* cubic NiO: PW91 (remark: doubtful) volume 9.0 A^3/atom; vs lab value: volume 9.11 Å³/atom (diffraction)
* LiBaP [P-62m]: HSE06@PBE computed smallest valence-to-conduction band gap at the same k-point 1.456 eV
* CrAgSeTe [R3m]: LDA C33 161.6 GPa, C44 20.29 GPa
* SnSiGe₂O₈ [P1̄], +1% biaxial strain in (001), no Poisson relaxation: SevenNet-0 (machine-learned potential) E_strained − E_unstrained 2.869 meV/atom, mean in-plane normal stress in the tension-positive convention 4.490 GPa
* Ba2H3NO6 [P-62m], +1.2% biaxial strain in the (0001) plane: PBEsol (remark: without LO-TO splitting) ω_max(Γ) 3657 cm-1
* AlGaSe₃ [Imma]: PET-OMat-S (machine-learned potential) lowest zone-center optical phonon frequency (negative if imaginary) -142.5 cm-1
* AlGaPSb [Pmm2], +2% biaxial strain in (010), no Poisson relaxation: LDA E_strained − E_unstrained 9.536 meV/atom, mean in-plane normal stress in the tension-positive convention 3.098 GPa
* InB₂P₃ [R3], +1% (112̄0) biaxial strain: PBE volume 16.4 A^3/atom